MS2 gives IrPb (P6/mmm) a density of states within about 0.2 eV of the Fermi energy of 0.355 states/eV per atom.
optB88-vdW gives AuCuSn2 (Imm2) (ε_[010] = -1%, uniaxial) a density of states within about 0.2 eV of the Fermi energy of 0.344 states/eV per atom, a strain energy of 0.654 meV/atom and a uniaxial tensile stress (negative in compression) of -1.015 GPa.
LDA predicts that Ga4TeSeS2 (Pm) has a hole conductivity effective mass (directional harmonic mean) of 0.511 m₀, a GH of 10.52 GPa, a VRH Young's modulus of 27.97 GPa, a VRH Poisson's ratio of 0.330 and a vL (polycrystal) of 2.987 km/s.
GGA-PBEsol gives SnSiO4 (Cmmm) (+1.8% shear strain between [100] and [001]) a calculated E_gap of 2.13 eV.
LDA predicts that MgZnF4 (Cmmm) has a frequency of the lowest Γ-point optical mode (negative values denote imaginary frequencies) of 53.53 cm-1.
GGA-PBE predicts that CoPtGeSi (P21) (-2.4% uniaxial strain along [100]) has a density of states within about 0.2 eV of the Fermi energy of 0.529 states/eV per atom, a strain energy of 2.492 meV/atom and a uniaxial tensile stress (negative in compression) of -2.320 GPa.
r²SCAN+D3(BJ) gives Mg2AsI (R3m) a mean atomic volume of 31.1 A^3/atom.
PBE+D3(BJ) predicts that Sn4GeS5Se5 (P3m1) ((0001)-plane biaxial strain: -3%) has a strain energy of 19.36 meV/atom and a mean in-plane stress σ∥ (positive = tensile) of -4.555 GPa.
HSE06@PBE gives Re2O4Cl5 (P1) (-0.75% biaxial strain in the (001) plane) a calculated E_gap of 2.05 eV.
GGA-PBEsol gives SrMg2Bi2 (P-3m1) an electron effective mass m* of 0.04 m₀.
GGA-PBE gives CsTiBr3 (P63/mmc) a density of states within about 0.2 eV of the Fermi energy of 0.551 states/eV per atom, a spin polarisation in the vicinity of the Fermi level of 86.82 % and a maximum local spin moment of 0.890 μB.
Experiment gives SiO2 (rutile (stishovite), P42/mnm) a highest zone-centre phonon of 967 cm⁻¹ (Raman scattering). GGA-PBEsol predicts that high quartz (silicon dioxide) (remark: without LO-TO splitting) has an ω_max(Γ) of 1175 cm-1.
HSE predicts that SnGeC14 (P-4m2) ((001) plane strained biaxially by +1%, remaining dimensions unchanged) has a calculated E_gap of 2.77 eV.
GGA-PBEsol predicts that titanium orthosilicate (Cmmm) has a compression modulus of 257 GPa.
r²SCAN+rVV10 predicts that W2SSe3 (P3m1) has a calculated E_gap of 0.91 eV.
SCAN gives PdNiAuZn (P4222) a density of states within about 0.4 eV of the Fermi energy of 0.626 states/eV per atom.
GGA-PBE gives MgZn3S3Se (R3m) a mean atomic volume of 21.7 A^3/atom.
PET-OMAD-S (machine-learned potential) predicts that Al4N2AsSb (P-42m) has a compression modulus of 101 GPa.
PBE+D3(BJ) predicts that Mo4S4SeTe3 (Cm) ((100)-plane biaxial strain: -1.6%) has a length of lattice vector a of 26.61 Å, a lattice parameter b of 3.236 Å, a lattice parameter c of 5.589 Å, a mass per unit volume of 6.870 g/cm3, an average nearest-neighbor distance of 2.482 Å and a minimum first-shell distance around Te of 2.682 Å.
rev-vdW-DF2 gives cobalt metastannate (R-3) (remark: not the ground state) a mean atomic volume of 11.4 A^3/atom.
GFN1-xTB (tight binding) predicts that CuAu-ordered InGaP2 (P-4m2) (+1.5% biaxial strain in the (001) plane) has a strain energy of 3.106 meV/atom and a mean in-plane stress σ∥ (positive = tensile) of 1.367 GPa.
rev-vdW-DF2 gives bcc zirconium (remark: doubtful: it includes the strain energy of another functional's geometry) a ΔE relative to P6/mmm of 79.97 meV/atom.
GGA-PBEsol predicts that SiSn (P3m1) has a Debye temperature from elastic constants of 319.8 K.
GGA-PBEsol predicts that GaAlAsP (Pmm2) (at 4.5 gigapascals) has a frequency of the lowest Γ-point optical mode (negative values denote imaginary frequencies) of 83.46 cm-1, a ⟨ε∞⟩ of 10.06 and a mean long-wavelength refractive index of 3.172.
SCAN gives rutile-type tantalum dioxide (at 6 gigapascals) a density of states within about 0.2 eV of the Fermi energy of 0.329 states/eV per atom.
PET-OMAD-S (machine-learned potential) predicts that W3MoSe8 (P-6m2) (remark: doubtful: it includes the strain energy of another functional's geometry) has a formation energy of -0.62 eV/atom.
PET-OMat-S (machine-learned potential) predicts that BaPbZrHfO6 (P4mm) (at 5 gigapascals) has a mean atomic volume of 14.3 A^3/atom.
PET-OMat-S (machine-learned potential) predicts that Ta3Ga (Pm-3n) has a formation energy of -0.09 eV/atom.
GGA-PBE predicts that LaAgSTe (P21/c) ((010)-plane biaxial strain: -0.8%) has a mean atomic volume of 25.4 A^3/atom.
EAM (force field) predicts that CoAl2 (P-3m1) (remark: doubtful: it relaxed to a cell whose proportions differ from the given one's by over 8%) has a mean atomic volume of 14.6 A^3/atom.
PET-OMat-S (machine-learned potential) gives TaNbCN (P-6) a frequency of the lowest Γ-point optical mode (negative values denote imaginary frequencies) of 138.9 cm-1.
GGA-PBE gives Hf2NbO6 (P-3m1) (ε_[0001] = -1.2%, uniaxial) (remark: doubtful: the average over energy may be far from the value at the Fermi level itself, and can even change the other way) a density of states within about 0.2 eV of the Fermi energy of 0.714 states/eV per atom.